Simulation summary

PBEsol run on Mo₄MnFeB₄ (P4/m, No. 83), +1% (001) biaxial strain finished: net spin moment = 0.4 μB/atom
PET-OMat-S (machine-learned potential) run on FeRu (R-3m) (remark: not the ground state; without LO-TO splitting) finished: highest optical phonon frequency at Γ = 207 cm⁻¹
SevenNet-l3i5 (machine-learned potential) run on β-AlNi finished: Hill shear modulus = 45.23 GPa, VRH-averaged elastic modulus E = 124.2 GPa, ν (Hill average) = 0.373, polycrystalline longitudinal sound velocity = 6.139 km s⁻¹, shear sound speed (polycrystalline) = 2.765 km s⁻¹, θ_D from the mean sound velocity = 405.3 K; vs experiment: shear modulus = 71.5 GPa (B2, 298 K), Young's modulus = 188 GPa (polycrystal, 298 K), Poisson's ratio = 0.313 (polycrystal, 295 K)
HSE06@PBE run on Sr₂ZrHfO₆ (P4/mmm, No. 123), P = 16 GPa finished: theoretical direct gap E_g,dir = 5.722 eV
WC run on Zn3STe2 (P-3m1) finished: formation energy = -0.2 eV per atom
PW91+SOC run on FeSe, freestanding sheet, under an in-plane biaxial strain of +1.5% (remark: doubtful) finished: electron work function = 4.5 eV
MACE-MPA-0 (machine-learned potential) run on HfNb₄C₅ (R3̄m, No. 166) finished: average volume per atom = 12 Å³ per atom
r2SCAN run on TiCo (Pm-3m) finished: theoretical E_gap = 0.0 eV; vs experiment: band gap = 0 eV (a metal, no gap)
PET-OMat-S (machine-learned potential) run on ScAlN₂ (R3̄m, No. 166) finished: average volume per atom = 10 Å³ per atom
GFN1-xTB (tight binding) run on Ge₂Si₃C₅ (P3m1, No. 156), -3% (0001) biaxial strain finished: average volume per atom = 11 Å³ per atom
PBE run on Ge₂N₂O (Cmc2₁, No. 36), -1.2% (100) biaxial strain finished: strain energy = 2.718 meV per atom, mean in-plane normal stress in the tension-positive convention = -2.173 GPa
HSE06@PBE run on Sr₂CaMoO₆ (Fm3̄m, No. 225) finished: theoretical direct gap E_g,dir = 4.000 eV; vs experiment: Sr2CaMoO6 (P21/c): optical gap = 2.7 eV (at room temperature, from the onset of optical absorption)